First-principles data

Experimentally, CaV2O4 (Pnma) has a volume of 10.54 Å³/atom (diffraction). Within r²SCAN+U, orthorhombic CaV₂O₄ [C222₁, no. 20] is found to have a V/N of 10.6 A^3/atom. Electrons in Cd2OS [I-42d] was studied in r²SCAN + spin-orbit coupling (remark: The undoped crystal's own electrons and holes change the coefficient by 10 μV/K or more up to 10¹⁸ per cm³ at 900 K, and the second set's often at heavier doping and lower temperature too. Those values hang on the gap, and on giving electrons and holes the same relaxation time. r2SCAN usually makes a gap too narrow. HSE06 gives these bands a gap of 1.33 eV), where its Seebeck coefficient α for a doping density of 1e+18/cm³ at 600 K equals -313 μV/K, its Seebeck coefficient α for a doping density of 1e+19/cm³ at 600 K equals -141 μV/K and its Seebeck coefficient α for a doping density of 1e+20/cm³ at 600 K equals -48 μV/K.